Calculations on a neutral V vacancy in GdV4Mn3O12 (space group Im-3) (40-atom cell) with DFT (PBEsol) yield a DOS within ~0.4 eV of E$_F$ of 0.551 states/eV per atom, a spin polarization near the Fermi level of 31.73 %, a total magnetic moment per cell of 48.95 μ_B and a maximum spin magnetic moment on a single atom of 6.917 μ_B.
With DFT (r2SCAN), we obtain for Mg replacing Ge in iron digermanide (space group I4/mcm) (substituted fraction x = 1/16) a DOS within ~0.4 eV of E$_F$ of 0.415 states/eV per atom, a spin polarization near the Fermi level of -11.03 %, a total magnetic moment per cell of 14.15 μ_B and a maximum spin magnetic moment on a single atom of 2.183 μ_B.
Calculations on Ti$_2$TaMoCo$_8$ (space group Pmm2) with DFT (r2SCAN) yield a DOS within ~0.4 eV of E$_F$ of 1.049 states/eV per atom, a spin polarization near the Fermi level of -17.82 % and a maximum spin magnetic moment on a single atom of 1.508 μ_B.
Calculations on the neutral O interstitial in La$_5$SnGe$_2$ (space group Fmmm) (cell size N$_{atoms}$ = 32) with DFT (LDA) yield a DOS within ~0.4 eV of E$_F$ of 0.978 states/eV per atom.
With r2SCAN+rVV10, we obtain for TaIr (space group Pmma) a DOS within ~0.4 eV of E$_F$ of 0.729 states/eV per atom.
With rVV10, we obtain for Bi substituting for Hf (next to 6 Se) in Hf2SnSe4Te2 (space group P3m1) (1 in 8) a DOS within ~0.4 eV of E$_F$ of 0.333 states/eV per atom.
With DFT (r2SCAN), we obtain for MnRh$_2$Ga (space group Fm-3m) a DOS within ~0.4 eV of E$_F$ of 0.590 states/eV per atom, a spin polarization near the Fermi level of 59.43 % and a maximum spin magnetic moment on a single atom of 3.856 μ_B.
With hybrid DFT (HSE06), we obtain for Sn substituting for As in Pd2AsTe (space group P21/c) (1 in 8) a DOS within ~0.4 eV of E$_F$ of 0.366 states/eV per atom.
Calculations on Pd replacing Ru in SrRu$_2$GeP (space group I4mm) (substituted fraction x = 1/10) with optPBE-vdW yield a DOS within ~0.4 eV of E$_F$ of 0.381 states/eV per atom.
With hybrid DFT (HSE06), we obtain for CaZn$_4$Al$_2$ (space group I4/mmm) a DOS within ~0.4 eV of E$_F$ of 0.342 states/eV per atom.
Calculations on a neutral Pd-on-Ti antisite (site 1 of 2) in Ti$_2$PdSi$_2$ (space group C2/m) (cell size N$_{atoms}$ = 30) with AM05 yield a DOS within ~0.4 eV of E$_F$ of 0.588 states/eV per atom.
With DFT (PBEsol), we obtain for the point defect Cu_Ir in Sc₄IrBi₂ (space group C2/c) (1 of 4 replaced) a DOS within ~0.4 eV of E$_F$ of 0.728 states/eV per atom.
With DFT (r2SCAN), we obtain for a neutral Pd vacancy in ScPdZn$_4$ (space group F-43m) (cell size N$_{atoms}$ = 24) a DOS within ~0.4 eV of E$_F$ of 0.517 states/eV per atom.
Measurements on Sr2Fe3O3Se2 (Pbam) find an ordered moment of 3.31 μB (for Fe, 20 K, neutron powder diffraction). With r2SCAN+rVV10, we obtain for Sr$_2$Fe$_3$O$_3$Se$_2$ (space group Pbam) a DOS within ~0.4 eV of E$_F$ of 0.272 states/eV per atom, a spin polarization near the Fermi level of -86.02 % and a maximum spin magnetic moment on a single atom of 3.487 μ_B.
Calculations on In replacing Si (next to 8 Mn and 6 Si) in Mn$_3$Si$_4$ (space group I4/mmm) (substituted fraction x = 1/20) with GAM yield a DOS within ~0.4 eV of E$_F$ of 0.500 states/eV per atom, a spin polarization near the Fermi level of -30.02 %, a total magnetic moment per cell of 5.154 μ_B and a maximum spin magnetic moment on a single atom of 1.428 μ_B.
With DFT (PBEsol), we obtain for a neutral Ta vacancy in HfTa$_2$Si$_2$ (space group P4/mbm) (cell size N$_{atoms}$ = 30) a DOS within ~0.4 eV of E$_F$ of 0.356 states/eV per atom.